r2SCAN predicts that rhombohedral AlZn (No. 166) has an average volume per atom of 15.2 Å^3/atom. r2SCAN predicts that Ta8Ir (I4/mmm) has a net magnetic moment μ of 0.00 μB/atom. r2SCAN predicts that triclinic K2GeSe3 (No. 2) has a mass per unit volume of 3.36 g cm⁻³, a decomposition energy ΔEd (compound minus competing phases) of -14 meV/atom and a cohesion energy of 3.21 eV atom⁻¹. In the lab, it shows a density of 3.48 g/cm³ (triclinic, directly measured density). r2SCAN gives monoclinic PdTb2Ge2 (No. 12) a shear elastic modulus of 54 GPa and a Young's modulus of 138 GPa. r2SCAN gives orthorhombic ZrY2O5 (No. 36) an average volume per atom of 15.7 Å^3/atom. r2SCAN predicts that orthorhombic MoTa (No. 65) has a bulk modulus K of 235 GPa. r2SCAN predicts that W31Ga (Fm-3m) has an average volume per atom of 15.9 Å^3/atom. HSE06, on the structure from r2SCAN gives GaAlN2 (P3m1) a high-frequency dielectric constant (HSE06) of 4.61. When Al0.5Ga0.5N (alloy, P63mc) is measured, the electronic permittivity is 4.4 (film, in the basal plane, infrared ellipsometry). the study of doping limits (r2SCAN+rVV10, against HSE06's band edges) predicts that rhombohedral Bi2SiTe4 (No. 166) has an n-type Fermi-level pinning position below the conduction band edge of 0.949 eV and a p-type Fermi-level pinning energy above the valence-band maximum of 1.02 eV. r2SCAN gives cubic AuGe32Si31(100) (No. 215) a surface energy γ of 1.27 J/m2. r2SCAN+rVV10 gives cubic Zn4Co (No. 198) a maximum magnetic moment on an individual atom of 1.02 Bohr magnetons, a saturation magnetisation μ_0M_s of 0.00 T, a spin polarization ratio at the Fermi energy (absolute value) of 0.00 % and a ferromagnetic stabilization energy relative to the lowest competing magnetic order of -15 meV per magnetic atom. r2SCAN+rVV10 predicts that triclinic ZrBi8As7S24 (No. 1) has a formation energy of -0.36 eV atom⁻¹. r2SCAN+rVV10 gives orthorhombic InCdAgS3(011) (No. 20) an ionization energy of 6.12 eV. r2SCAN predicts that rhombohedral NbSe7F48 (No. 148) has a formation energy of -1.87 eV atom⁻¹. the study of doping limits (r2SCAN+rVV10, against HSE06's band edges) predicts that monoclinic Cd3Te2Se (No. 9) has an n-type Fermi-level pinning position below the conduction band edge of -0.508 eV and a p-type Fermi-level pinning energy above the valence-band maximum of -0.19 eV. Boltzmann equation in r2SCAN gives orthorhombic AgSbSe (No. 62) (temperature: 300) a r2SCAN BTE lattice thermal conductivity at 300 K, averaged over x, y and z of 0.82 W/mK, an average phonon broadening relative to mode frequency at 300 K from the BTE with the r2SCAN functional of 5.76 % and an off-diagonal fraction κOD/κL at 300 K (BTE, r2SCAN) of 11.12 %. HSE06 predicts that K2Zn5As4 (Cmcm) has a calculated smallest direct band-gap energy Eg,dir of 1.50 eV. r2SCAN gives monoclinic AuTb6Te5 (No. 12) a formation energy of -1.51 eV atom⁻¹. r2SCAN+rVV10 predicts that cubic IrBaAs (No. 198) has a net magnetic moment μ of 0.00 μB/atom. r2SCAN predicts that the (01-11) surface of ZnAl2 (P-3m1) has a work function φ of 4.05 eV. HSE06 gives langasite-type NbAl3Sr3Si2O14 an average volume per atom of 12.8 Å^3/atom. the study of doping limits (r2SCAN, against HSE06's band edges) predicts that hexagonal YRbTe2 (No. 194) has an n-type Fermi-level pinning position below the conduction band edge of -0.88 eV and a p-type Fermi-level pinning energy above the valence-band maximum of -0.52 eV. r2SCAN+U gives orthorhombic V4MgO8 (No. 44) a mass per unit volume of 4.06 g cm⁻³ and a decomposition energy ΔEd (compound minus competing phases) of 83 meV/atom. r2SCAN predicts that the (01-12) surface of ZnZrF6 (R-3) has a surface energy γ of 0.36 J/m2. r2SCAN gives cubic barium silicide a bulk modulus K of 57 GPa. Measurements on BaSi2 (Pnma) find a bulk modulus of 27.94 GPa (powder, high-pressure X-ray diffraction). r2SCAN+rVV10 predicts that tetragonal SnIn2MgAs4(102) (No. 121) has a surface energy γ of 0.74 J/m2. optB86b-vdW predicts that hexagonal zinc metatitanate has an average volume per atom of 10.4 Å^3/atom. HSE06 gives trigonal AgMgAcP2 (No. 156) a calculated energy gap of 1.37 eV. G₀W₀@r2SCAN (with r2SCAN's spin-orbit coupling added) predicts that triclinic BiK3O4 (No. 2) has a calculated minimum direct band gap (G0W0+SOC) of 3.79 eV and a calculated minimum direct gap minus fundamental gap from G0W0 with spin-orbit coupling of 0.03 eV. r2SCAN+U+rVV10 predicts that La4PtO8 (Cmmm) has a calculated smallest direct band-gap energy Eg,dir of 2.47 eV. r2SCANh predicts that Sn3GeO5 (Cc) (no spin) has a formation energy of -1.45 eV atom⁻¹. scattering in proportion to the density of states in r2SCAN with spin-orbit coupling gives tetragonal AlHg2CuTe4 (No. 82) (temperature: 300, doping: 20) a thermopower at p = 10²⁰ cm⁻³ and T = 300 K with a scattering rate proportional to the density of states of 58 μV K⁻¹.